Simulation summary

SOGGA run on CaRhNiSn2 in I-4m2 finished: volume = 20.3 Å³ per atom
LMBJ run on RbZn₂BO₃Cl₂ in R32 finished: electron effective mass = 0.68 electron masses
HSEsol run on PbGe4C in P3m1 (remark: without LO-TO splitting) finished: highest zone-center phonon = 674 cm⁻¹
DD-r²SCANH run on trigonal Cs₃Sb₂Cl₉ in P3̄m1 finished: calculated band gap = 4.06 eV; vs measured: optical gap = 3.09 eV (powder)
hybrid DFT (HSE06) run on Ga₂AlAsBi₂ in P3m1 (remark: doubtful: it includes the strain energy of another functional's geometry) finished: formation energy = -0.13 eV per atom
rSCAN run on anti-rutile Ti₂N finished: density of states within about 0.4 eV of the Fermi level = 0.473 states/eV per atom
DFT-PBEsol run on LaScO3 in R-3 finished: static dielectric constant = 23.1; vs measured: LaScO3 (Pnma): static permittivity = 30 (298 K)
B3PW91 run on CsRbTe in F4̄3m finished: calculated band gap = 3.06 eV